First-principles data

crystal, symmetry, system, experimental value, theory, remark, calculated bandgap [eV]
ferroelectric LN, -, -, band gap 4.0 eV (trigonal), WC, -, 3.3
cubic AgNaO (110) surface, F-43m, 8.1 Å film, -, HSEsol, -, 1.1
rhombohedral Al2As2Ga3Sb3 (11-20) surface, R3m, 6.4 Å film, -, DFT (PBE), -, 0.2
In3P2Sb, I-4m2, "(100) surface, 6.5 Å film", -, HSE06 hybrid DFT, -, 0.7
rhombohedral SSeW, R3m, -, "SSeW (R3m): optical gap 1.84 eV (film, 1 layer, photoluminescence band centre)", SCAN, -, 1.0
cubic ordered ZnTe0.75Se0.25, P-43m, -, -, HSE06@PBE, -, 2.0
niobium mononitride (NbN), -, "(11-20) surface slab, about 8 Å thick, with Zr for the outermost Nb", -, r2SCAN+SOC, -, 0.0
monoclinic N5NbTi2Zr2, C2/m, -, -, PW91, -, 0.0
orthorhombic ORb (100) surface, Immm, 12.5 Å film, -, r2SCAN meta-GGA, -, 1.5
B2 AlPd (110) surface, Pm-3m, 6.5 Å film, -, PW91, -, 0.0
scandium mononitride (ScN), -, "(001) surface slab, about 9 Å thick, with Al for the outermost Sc", -, DFT-LDA, -, 0.4
monoclinic Al3As2InP2, Pm, -, -, DFT (PBE), -, 1.1
rhombohedral CdHgSeTe (11-20) surface, R3m, 4.5 Å film, -, HSEsol, -, 2.3
trigonal AlBiS3, P3m1, "two-dimensional crystal, 3 layers", -, PBE+D4, doubtful: so small a gap may close between the k-points, 0.0
trigonal NaSbTe2 (11-20) surface, P3m1, 15.6 Å film, "bulk NaSbTe2 (alloy, Fm-3m): band gap 0.47 eV", r2SCAN meta-GGA, "doubtful: the cells may differ in a second way, such as a distortion that only some of them made, so their differences needn't come from the stated change", 1.1
indium(III) arsenide (InAs), -, "(110) surface slab, about 11 Å thick, with Sb for the outermost As", -, HSE06 hybrid DFT, -, 1.0
VTaNbC3, Imm2, "(010) surface, 8.8 Å film", -, DFT (PBE), -, 0.0
B1 zinc(II) oxide (110) surface, -, 9.0 Å film, bulk ZnO (phase not stated): band gap 3.2 eV (probably optical gap), HSE06 hybrid DFT, -, 1.5
cinnabar cadmium telluride (10-10) surface, -, 17.0 Å film, "bulk CdTe (zincblende, F-43m): band gap 1.4 eV", HSE06@PBE, -, 1.2
monoclinic GeN2OSi (100) surface, P21, 14.4 Å film, -, PBE0@PBE, -, 5.2
FeAl, Pm-3m, "(110) surface, 4.1 Å film", "bulk FeAl (Pm-3m): band gap 0 eV (metallic, no gap)", DFT (PBE), -, 0.0
IrCo2Ga3, P4/mmm, "(110) surface, 4.1 Å film", -, DFT (PBEsol), -, 0.0
orthorhombic Ge2NiPt, Pmn21, -, -, vdW-DF-cx, -, 0.0
wurtzite zinc sulphide (10-10) surface, -, 13.1 Å film, "bulk ZnS (2H, P63mc): band gap 3.91 eV (2 K, gap at Gamma)", GLLB-SC, -, 4.0
SiO2, -, "(100) film, about 8 Å thick, with S for the outermost O", -, r2SCAN meta-GGA, -, 1.1
trigonal Al3As2P (11-20) surface, P3m1, 4.0 Å film, -, HSE03, -, 2.5
rhombohedral AsBGaSb (11-20) surface, R3m, 7.7 Å film, -, PBE+D3, -, 0.7
tetragonal AsGa3Sb2, I-4m2, -, -, PBE+D3(BJ), doubtful: the gap is so narrow that the bands may be crossed or inverted, 0.1
monoclinic ordered Mg0.5Zn0.5I2, P2/m, "two-dimensional crystal, 2 layers", -, HSE06@PBE, -, 2.9
AgAu2, Immm, "(010) surface, 10.2 Å film", -, WC, -, 0.0
trigonal zirconium molybdate (ZrMo2O8), P-3m1, -, -, r2SCAN+rVV10, -, 3.6
tetradymite-type Bi2Te2Se, R-3m, -, band gap 0.3 eV (n-type), PBE+D3, -, 0.3